{"formula": "Nb2MoSi2", "sg": "P4/mbm, #127", "xc": "HISS", "volume [Å³ per atom]": 15.0}
{"formula": "ZrO2 (zirconium oxide)", "sg": "C2/m, #12", "xc": "hybrid DFT (HSE06)", "volume [Å³ per atom]": 14.8, "observed": "ZrO2 (P21/c): volume 11.74 Å³/atom (diffraction)"}
{"formula": "Np2Pt2In", "sg": "P4/mbm, #127", "xc": "DFT-PBEsol", "volume [Å³ per atom]": 21.2}
{"formula": "Y2Sc4AsS5", "sg": "P1, #1", "xc": "r2SCAN+SOC", "volume [Å³ per atom]": 19.4}
{"formula": "CaMgLaPt2", "sg": "F222, #22", "xc": "SCAN+rVV10", "volume [Å³ per atom]": 22.8}
{"formula": "beta-tungsten diphosphide", "xc": "DFT-PBEsol", "volume [Å³ per atom]": 14.5, "observed": "volume 14.64 Å³/atom (diffraction)"}
{"formula": "Mg4La2PtAg", "sg": "Amm2, #38", "xc": "DFT-PBEsol", "volume [Å³ per atom]": 23.6}
{"formula": "BaZnPb", "sg": "Cmcm", "xc": "SevenNet-l3i5 (machine-learned potential)", "volume [Å³ per atom]": 34.1, "observed": "BaZnPb (P63/mmc): volume 32.34 Å³/atom (diffraction)"}
{"formula": "Ca2MoO5", "sg": "I4mm, #107", "xc": "rev-vdW-DF2", "volume [Å³ per atom]": 16.7}
{"formula": "BaRhO6I", "sg": "P312, #149", "xc": "SevenNet-l3i5 (machine-learned potential)", "volume [Å³ per atom]": 15.9}
{"formula": "Mn4AuC2As", "sg": "P-6m2", "xc": "DFT-PBEsol", "volume [Å³ per atom]": 11.2}
{"formula": "TiCoAl5", "sg": "P4/mmm, #123", "xc": "DFT (r2SCAN)", "volume [Å³ per atom]": 15.0}